## monoclinic MoZr2O6 in P21/c, no. 14
r2SCAN results
remark: the magnetic order is undecided
largest local moment: 1.09 μB
μ_0M_s: 0.21 T
magnitude of the spin polarisation of the Fermi-level density of states: 100 %
energy advantage of parallel spin alignment over the best alternative arrangement: 0.4 meV per magnetic atom

## tetragonal AuMn2 in I4/mmm, no. 139
r2SCAN results
largest local moment: 3.99 μB
μ_0M_s: 0.00 T
magnitude of the spin polarisation of the Fermi-level density of states: 0.00 %
energy advantage of parallel spin alignment over the best alternative arrangement: -394 meV per magnetic atom
experimental value: ordered moment 4 μB (tetragonal I4/mmm, for Mn, neutron powder diffraction)

## orthorhombic K2CuMn2S4H in Pmc21, no. 26
r2SCAN results
largest local moment: 3.96 μB
μ_0M_s: 0.00 T
energy advantage of parallel spin alignment over the best alternative arrangement: -250 meV per magnetic atom

## monoclinic Cr2BiO5 in P21/c, no. 14
r2SCAN results
largest local moment: 2.31 μB
μ_0M_s: 0.00 T
energy advantage of parallel spin alignment over the best alternative arrangement: -10 meV per magnetic atom

## Zn2InO4 in P-1
r2SCAN results
largest local moment: 0.55 μB
μ_0M_s: 0.00 T
energy advantage of parallel spin alignment over the best alternative arrangement: -25 meV per magnetic atom

## Co3RhSi2 in R-3m
r2SCAN results
remark: the magnetic order is undecided
largest local moment: 1.77 μB
μ_0M_s: 0.61 T
magnitude of the spin polarisation of the Fermi-level density of states: 37 %
energy advantage of parallel spin alignment over the best alternative arrangement: 0.0 meV per magnetic atom

## orthorhombic NiFeNbAs in Cmcm, no. 63
r²SCAN+rVV10 results
remark: the magnetic order is undecided
largest local moment: 2.92 μB
μ_0M_s: 0.68 T
magnitude of the spin polarisation of the Fermi-level density of states: 10 %
energy advantage of parallel spin alignment over the best alternative arrangement: 1 meV per magnetic atom

## monoclinic HgCuO2 in C2/m, no. 12
r²SCAN+U results
largest local moment: 0.65 μB
μ_0M_s: 0.00 T
energy advantage of parallel spin alignment over the best alternative arrangement: -22 meV per magnetic atom

## orthorhombic IrTiO4 in Cmmm, no. 65
r2SCAN results
remark: the magnetic order is undecided
largest local moment: 0.19 μB
μ_0M_s: 0.01 T
magnitude of the spin polarisation of the Fermi-level density of states: 0.00 %
energy advantage of parallel spin alignment over the best alternative arrangement: -2 meV per magnetic atom

## monoclinic TaZr2Co2N5 in Cm, no. 8
r2SCAN results
largest local moment: 1.88 μB
μ_0M_s: 0.00 T
energy advantage of parallel spin alignment over the best alternative arrangement: -44 meV per magnetic atom

## orthorhombic WRuO5 in Pnna, no. 52
r²SCAN+rVV10 results
largest local moment: 1.00 μB
μ_0M_s: 0.00 T
energy advantage of parallel spin alignment over the best alternative arrangement: -50 meV per magnetic atom

## orthorhombic Mn13O24P2 in I212121, no. 24
r²SCAN+U results
largest local moment: 4.23 μB
μ_0M_s: 1.48 T
energy advantage of parallel spin alignment over the best alternative arrangement: 7 meV per magnetic atom